According to LDA, ordered PbZr₀.₅Ti₀.₅O₃ [#25] (remark: doubtful: it includes the strain energy of another functional's geometry) has a formation enthalpy of -2.64 eV per atom.
According to r2SCAN, Mg₂AlO₄ [#139] has a density of 3.374 g cm⁻³, an average nearest-neighbor distance of 1.856 Å, an a of 3.630 Å, a lattice parameter c of 10.43 Å and a ⟨d⟩ from the Mg site to its 9 NNs of 2.398 Å.
At the HSE06 level, indium(I) bromide [#221] shows a calculated smallest direct gap of 1.624 eV and a reciprocal of the direction-averaged inverse hole effective mass of 0.272 m_0. In the lab, InBr (Cmcm) shows a smallest direct gap of 2.33 eV (2 K, polarised reflection).
At the CHGNet 0.3.0+D3(BJ) (machine-learned potential) level, C6Br6 [P21/c] (+1.5% biaxial strain in the (100) plane, other dimensions held) (remark: doubtful: it relaxed to a cell whose proportions differ from the given one's by over 8%) shows a strain energy per atom of 0.474 meV atom⁻¹ and a half-trace of the in-plane stress tensor (compression negative) of 0.221 GPa.
At the revTPSS level, MnCo2Al3 [I4/mmm] (remark: doubtful: it includes the strain energy of another functional's geometry) shows a formation enthalpy of -0.44 eV per atom.
According to r2SCAN, TaZrC₂ [#12] has a density of states N(E) averaged over approximately EF ± 0.4 eV of 0.265 states/eV per atom.
According to SCAN, K2Li2HfSe4 [C2/m] has a formation enthalpy of -1.49 eV per atom.
At the r²SCAN+rVV10 level, TaV₂WTe₈ [#44] shows a net magnetization of 0.18 μB per atom.
According to PBEsol, CuRh₂Se₄ [#227] has a density of states N(E) averaged over approximately EF ± 0.4 eV of 0.444 states/eV per atom.
At the PBEsol level, Mg6GeO8 [Fm-3m] (-0.8% biaxial strain in the (001) plane) shows an electron effective mass m* of 0.36 m_0.
At the r2SCAN level, Ti₇Fe₄Co₂ [#12] (at 6 GPa) (remark: doubtful) shows a net magnetization of 0.46 μB per atom.
According to r²SCAN+D3(BJ), γ-InSe [R3m] (+1.2% biaxial strain in the (10-10) plane) has a calculated smallest direct gap of 0.841 eV. In experiments on unstrained InSe (rhombohedral, R3m), the smallest direct gap is 1.35 eV.